DFT results

According to optB88-vdW, the FeIr3Ga2 (101) surface (P4/mmm, No. 123) (5.7 Å thick film) (remark: doubtful: it includes the strain energy of another functional's geometry) has a surface energy σ of 2.3 J/m2.

At the HSE level, substitutional potassium on the barium site (KBa) in double perovskite Ba2CdReO6 (substituted fraction x = 1/8) shows a total spin moment ms of the cell of 3 μB and a maximum local spin moment of 0.600 μB.

According to SevenNet-l3i5 (machine-learned potential), the Y4CSn2 (100) surface (I4/mmm, No. 139) (9.5 Å thick film) has a surface energy σ of 0.8 J/m2.

At the GGA-PBEsol level, Zr2I5Cl (Amm2) (remark: doubtful: it includes the strain energy of another functional's geometry) shows a ΔEf of -1.3 eV per atom.

According to HSE, the KMnSbI6 (11-20) surface (P312, No. 149) (15.1 Å thick film) has an ionisation energy of 6.7 eV.

At the vdW-DF3-opt2 level, the (101) surface of SrMg4 (I4/m) (12.8 Å film) shows a density of states N(E) averaged over approximately EF ± 0.2 eV of 0.614 states/eV per atom.

According to r²SCAN, the Ta7Ir6 (10-11) surface (R-3m, No. 166) (13.4 Å thick film) has a surface energy σ of 3.0 J/m2.

At the GGA-PBEsol level, the molybdenum monophosphide (110) surface (I4_1md, No. 109) (6.8 Å thick film) shows a work function Φ of 4.4 eV.

At the PET-MAD-S 1.6 (machine-learned potential) level, K2Na2HgAs2 (R-3m, No. 166) shows a ΔEf of -0.5 eV per atom.

At the r²SCAN level, substitutional antimony on the titanium site (SbTi) in C15 TiCo2 (substituted fraction x = 1/16) (remark: doubtful) shows a total spin moment ms of the cell of 31.86 μB and a maximum local spin moment of 1.394 μB.

According to r²SCAN+D3(BJ)-ATM, the Y2InSn2 (100) surface (P4/mbm, No. 127) (11.6 Å thick film) has a work function Φ of 3.4 eV.

According to r²SCAN, BaMoF6 (R-3m) has a net magnetization of 0.2 μ_B/atom.

At the MS2 level, Ir2Bi2TeS (P2_1, No. 4) shows a calculated band gap Eg of 0.3 eV.

According to HISS, V2Rh9Al (P4/mmm, No. 123) has a density of states N(E) averaged over approximately EF ± 0.4 eV of 0.440 states/eV per atom.

According to HSE, the neutral copper interstitial (Cu_i) in Ga3Al4P6As (R3m, No. 160) (56-atom host supercell) has a calculated maximum bandgap in the neighbourhood of the Fermi energy of 1.426 eV and a calculated E_LUMO − E_HOMO of 0.000 eV.

According to TASK, Zr3AlS (Cmcm, No. 63) has a density of states N(E) averaged over approximately EF ± 0.4 eV of 0.572 states/eV per atom.

According to r²SCAN, the Ag5F3Br2 (100) surface (C2/m, No. 12) (20.6 Å thick film) has an electron affinity (EA) of 5.4 eV.

At the r²SCAN level, C substituting for N in LaHfNO2 (I212121) (1 in 6) shows a total spin moment ms of the cell of 1 μB and a maximum local spin moment of 0.488 μB.

According to r²SCAN, a neutral vacant gallium site (VGa) in Ba8ZnGa2 (P-1, No. 2) (vs. pure elements, 33 atoms/cell) has a formation enthalpy of 1.5 eV.

At the GGA-PBEsol level, Os substituting for Ru in V2Ru (I4/mmm) (1 in 9) shows a density of states N(E) averaged over approximately EF ± 0.4 eV of 0.791 states/eV per atom.

At the GGA-PBEsol level, substitutional manganese on the hafnium site (MnHf) (next to 6 Au and 4 Rh) in Hf2RhAu3 (P4mm, No. 99) (substituted fraction x = 1/8) shows a density of states N(E) averaged over approximately EF ± 0.4 eV of 0.495 states/eV per atom, a spin polarisation near the Fermi level of 8.29 %, a total spin moment ms of the cell of 4.135 μB and a maximum local spin moment of 3.850 μB.

According to GGA-PBEsol, EuHg (Pm-3m, No. 221) has a cell volume per atom of 27 Å³ per atom. Experimentally, EuHg (Pm-3m) has a volume of 29.21 Å³/atom (diffraction).

At the r²SCAN+rVV10 level, the (11-20) surface of KMnVF6 (P312) (10.9 Å film) (remark: doubtful: it includes the strain energy of another functional's geometry) shows a surface energy σ of 0.5 J/m2.

According to r²SCAN, substitutional indium on the palladium site (InPd) in TiPdNi4 (F-43m, No. 216) (substituted fraction x = 1/4) has a density of states N(E) averaged over approximately EF ± 0.4 eV of 0.842 states/eV per atom.